IrZnGa2 (P42/mnm) by HSE → average volume per atom 18 Å^3/atom
LiBaSr2CuSc2O5Te2 (I-4m2) by r²SCAN → average volume per atom 18 Å^3/atom
KBa3BiZn2Ge3O14 (P21) by r²SCAN → average volume per atom 17 Å^3/atom
TaZnCN (P3m1) by r²SCAN → average volume per atom 12 Å^3/atom
Hf3N4 (P-1) by GGA-PBEsol → average volume per atom 13 Å^3/atom [expt.: Hf3N4 (I-43d): volume 10.75 Å³/atom (diffraction)]
Al3O4F (Cmcm) by r²SCAN → average volume per atom 10 Å^3/atom
Co5Pt4 (Cmcm) by r²SCAN → average volume per atom 13 Å^3/atom
Sm6Os5Be7 (P63/mcm) by r²SCAN → average volume per atom 17 Å^3/atom
NiPdSi2 (P21/m) by r²SCAN → average volume per atom 13 Å^3/atom
ZnAl2SnP4 (I-4) by r2SCAN+rVV10 → average volume per atom 21 Å^3/atom
Ta2VO6 (I41/amd) by HSE → average volume per atom 13 Å^3/atom [expt.: Ta2VO6 (P42/mnm): volume 11.05 Å³/atom (diffraction)]
Nb(SeO3)F3 (R-3) by r2SCAN+rVV10 → average volume per atom 14 Å^3/atom
La4Si4O13 (P-1) by r²SCAN → average volume per atom 15 Å^3/atom
ZrNiAs (Pnma) by GGA-PBEsol → average volume per atom 15 Å^3/atom
Se48S7 (C2) by HSE → average volume per atom 35 Å^3/atom
AcSi2 (P6/mmm) by r2SCAN+rVV10 → average volume per atom 23 Å^3/atom